compound  space group  system  measured  method  remark  result
tetragonal Cu₂CdSnO₄  I4mm, no. 107  under 5 GPa  -  r2SCAN+D3(BJ)  -  atomic volume 11.7 Å^3/atom
tetragonal ordered Zn₀.₅Cd₀.₅Te  P4̄m2, no. 115  +3.6% biaxial strain parallel to (001), zero out-of-plane strain  -  DFT (PBE)  -  calculated direct band gap 0.426 eV
cubic ZrNbF₆  Fm3̄m, no. 225  -  -  r2SCAN+rVV10  -  atomic volume 17.8 Å^3/atom
tetragonal BaCuPbO₄  I4mm, no. 107  under biaxial strain of +1.5% in the (100) plane  -  DFT (PBEsol)  -  N(E) within ~0.2 eV of E_F 0.397 states/eV per atom; total energy per atom referenced to zero strain 2.670 meV per atom
Ge3Si  P-6m2  -1% uniaxial strain along [0001]  -  DFT-LDA  -  atomic volume 21.7 Å^3/atom
tetragonal MnFe₅Ni₆  P4/mmm, no. 123  under biaxial strain of -2% in the (001) plane  -  DFT (PBEsol)  -  N(E) within ~0.4 eV of E_F 0.972 states/eV per atom; electron spin polarization in an energy window around E_F -4.97 %; maximum local spin moment 2.459 μB; average of the two in-plane principal stresses (tension taken as positive) -6.609 GPa
tetragonal PbHfO₂S  P4/mmm, no. 123  -  -  MACE-MPA-0 (machine-learned potential)  -  formation energy from the elements -2.12 eV per atom
Ruddlesden-Popper strontium orthostannate  I4/mmm, no. 139  under biaxial strain of -1.5% in the (001) plane  -  PET-MAD-S 1.6 (machine-learned potential)  -  total energy per atom referenced to zero strain 5.136 meV per atom; average of the two in-plane principal stresses (tension taken as positive) -3.844 GPa
A15 Nb₃Ga  -  -  -  DFT (PBE)  -  N(E) within ~0.2 eV of E_F 1.555 states/eV per atom
hexagonal TaNbCo₃Cu₃  P6̄m2, no. 187  -  -  DFT (r2SCAN)  -  unit cell dimension a 5.208 angstrom; unit cell dimension c 4.202 angstrom; density ρ 10.79 g/cc; average nearest-neighbor distance 2.520 angstrom; shortest Co nearest-neighbour distance 2.517 angstrom; largest Co–ligand distance in the first coordination shell 2.691 angstrom
hexagonal Li₃Ca₂Ni  P6₃/mmc, no. 194  -  -  DFT (PBE)  -  formation energy from the elements 0.02 eV per atom
trigonal Sc₂GaAl₃N₆  P3m1, no. 156  -  -  DFT-LDA  -  elastic stiffness constant C13 99.70 GPa; elastic stiffness constant C33 557.8 GPa; elastic stiffness constant C44 145.6 GPa; ν_VRH 0.226; longitudinal sound velocity v_l (polycrystalline) 9.901 km s⁻¹; polycrystalline transverse sound velocity 5.890 km s⁻¹
cubic NaMoS₃  Pm3̄m, no. 221  -  -  DFT-LDA  -  formation energy from the elements -0.59 eV per atom
hexagonal HfTaFe₄  P6₃mc, no. 186  -  -  PET-OMat-S (machine-learned potential)  -  atomic volume 13.5 Å^3/atom
orthorhombic In₂GaAs₃  Imm2, no. 44  -  -  MACE-MPA-0 (machine-learned potential)  -  atomic volume 27.7 Å^3/atom
tetragonal SiTa  I4̄m2, no. 119  -  -  PET-OMAD-S (machine-learned potential)  -  formation energy from the elements 0.09 eV per atom
tetragonal TiGaAl  I4₁md, no. 109  uniaxial strain ∥ [001]: +3%  -  DFT (PBEsol)  -  unit cell dimension a 3.874 angstrom; unit cell dimension c 24.84 angstrom; density ρ 5.152 g/cc; average nearest-neighbor distance 2.694 angstrom; shortest Ti nearest-neighbour distance 2.696 angstrom; largest Ti–ligand distance in the first coordination shell 3.078 angstrom
Fe9CoPd2  P4/mmm  +0.75% biaxial strain in the (001) plane  -  EAM (force field)  -  atomic volume 12.1 Å^3/atom
monoclinic ordered GeS₀.₂₅Se₀.₇₅  Pm, no. 6  +1% strain along the [010] axis, no transverse cell relaxation  -  DFT (PBE)  -  calculated direct band gap 0.995 eV
tetragonal ThRu₂Ge₂  I4/mmm, no. 139  uniaxial strain ∥ [110]: -0.8%  -  PET-OMat-S (machine-learned potential)  without LO-TO splitting  top zone-centre optical mode 282 cm-1
delafossite CuInO2  R-3m  +2.25% biaxial strain in the (0001) plane  unstrained CuInO2 (R-3m): volume = 13.60 Å³/atom (diffraction)  PET-OMAD-S (machine-learned potential)  -  atomic volume 14.1 Å^3/atom
trigonal Zn₃SSe₂  P3m1, no. 156  -  -  DFT (PBE)  without LO-TO splitting  top zone-centre optical mode 294 cm-1
W4Se7Te  P3m1  -  -  GFN1-xTB (tight binding)  -  softest optical mode frequency at q = 0 (negative if unstable) 16.35 cm-1
orthorhombic ordered TaW₀.₅Mo₀.₅P₂  Pmm2, no. 25  -  -  DFT (PBEsol)  -  N(E) within ~0.2 eV of E_F 0.429 states/eV per atom
tetragonal ordered Ta₀.₅Nb₀.₅Ru  I4/mmm, no. 139  -  -  DFT (PBE)  -  softest optical mode frequency at q = 0 (negative if unstable) 105.8 cm-1
cubic Ag₂Se (silver selenide)  Fm3̄m, no. 225  -  Ag2Se (P212121): volume = 19.80 Å³/atom (diffraction)  DFT-LDA  -  atomic volume 20.0 Å^3/atom
tetragonal LaCuOTe (lanthanum copper oxytelluride)  P4/nmm, no. 129  -  band gap = 2.4 eV (powder, optical measurement)  r2SCAN+rVV10  -  calculated direct band gap 1.496 eV
cubic HLuO₂  Pa3̄, no. 205  -  -  DFT (PBEsol)  -  arithmetic mean of the Voigt and Reuss shear moduli 76.71 GPa; Young's modulus E in the Hill approximation 199.1 GPa; elastic stiffness constant C11 272.7 GPa; elastic stiffness constant C12 110.2 GPa; elastic stiffness constant C44 73.80 GPa
SrV2F10  C2  -  -  PBE+U  -  magnetic moment 0.00 μB/atom
hexagonal In₂ScAlO₆  P6̄m2, no. 187  -  -  B3LYP  -  calculated bandgap energy 4.25 eV
tetragonal Fe₂Co₃Au₃  P4̄m2, no. 115  -  -  DFT (PBE)  -  density ρ 13.15 g/cc; average nearest-neighbor distance 2.622 angstrom; unit cell dimension a 3.815 angstrom; unit cell dimension c 7.627 angstrom; average Au-site bond length (12 nearest neighbors) 2.719 angstrom
K4MoPtF12  R-3m  -  -  DFT (PBE)  -  density ρ 3.582 g/cc; average nearest-neighbor distance 2.197 angstrom; average Mo-site bond length (6 nearest neighbors) 1.969 angstrom